| Crystal | Symmetry | System | Theory | Result | measured |
|---|---|---|---|---|---|
| potassium metatantalate (KTaO₃) | #221 | neutral vacant Ta site, 35-atom cell | HSE06 | calculated widest gap near the Fermi level 1.824 eV; calculated gap between filled and empty levels 0.000 eV; net spin moment of the cell 5 μB; largest spin moment on one atom 0.604 μB | undoped KTaO3 (perovskite, Pm-3m): band gap = 3.6 eV |
| Sc2InGaO6 | R3 | - | PBEsol | calculated widest gap near the Fermi level 3.246 eV; calculated gap between filled and empty levels 3.246 eV | - |
| NaCl-type magnesium selenide | - | neutral vacant Mg site, 54-atom cell | PBE | calculated widest gap near the Fermi level 1.851 eV; calculated gap between filled and empty levels 0.000 eV | undoped MgSe (zinc blende, F-43m): band gap = 4.05 eV (300 K) |
| wurtzite magnesium telluride | - | substitutional I impurity at the Te site, under -0.5% of biaxial strain in the (0001) plane, 1 in 18 | HSE06 | calculated widest gap near the Fermi level 2.817 eV; calculated gap between filled and empty levels 0.000 eV; net spin moment of the cell 1 μB; largest spin moment on one atom 0.014 μB | undoped MgTe (β, wurtzite, P63mc): band gap = 3.49 eV (direct) |
| RuFeS4 | P2/m | under +1.5% of biaxial strain in the (010) plane (on the ordered crystal's own axes) | PBEsol | calculated widest gap near the Fermi level 0.678 eV; calculated gap between filled and empty levels 0.678 eV | - |
| hafnium(IV) oxide (HfO₂) | #61 | substitutional Zr impurity at the Hf site, 12.5% Zr | PBE | calculated widest gap near the Fermi level 3.898 eV; calculated gap between filled and empty levels 3.898 eV | undoped HfO2 (phase not stated): band gap = 5.68 eV (approximate value) |
| CdZn₅O₆ | #156 | - | r2SCAN | calculated widest gap near the Fermi level 0.603 eV; calculated gap between filled and empty levels 0.603 eV | - |
| magnesium scandium sulfide (MgSc₂S₄) | #141 | substitutional Ti impurity at the Sc site, 1 in 8 | r2SCAN | calculated widest gap near the Fermi level 1.182 eV; calculated gap between filled and empty levels 0.273 eV | undoped MgSc2S4 (Fd-3m): band gap = 3.0 eV (powder, 300 K, optical) |
| ZnCdIn₄O₈ | #216 | neutral vacant In site, 28-atom cell | LDA | calculated widest gap near the Fermi level 0.872 eV; calculated gap between filled and empty levels 0.000 eV | - |
| β-InSe | P63/mmc | neutral In-on-Se antisite, 32-atom cell | PBE | calculated widest gap near the Fermi level 0.275 eV; calculated gap between filled and empty levels 0.000 eV | undoped InSe (P63/mmc): band gap = 1.34 eV (single crystal, 17 K, optical absorption edge) |
| MgAg₆Cl₈ | #225 | - | GFN1-xTB (tight binding) | calculated widest gap near the Fermi level 1.983 eV; calculated gap between filled and empty levels 1.983 eV | - |
| ScGa₂AlN₄ | #156 | substitutional Sn impurity at the Al site, 1 in 4 | HSE06 | calculated widest gap near the Fermi level 2.708 eV; calculated gap between filled and empty levels 0.000 eV | - |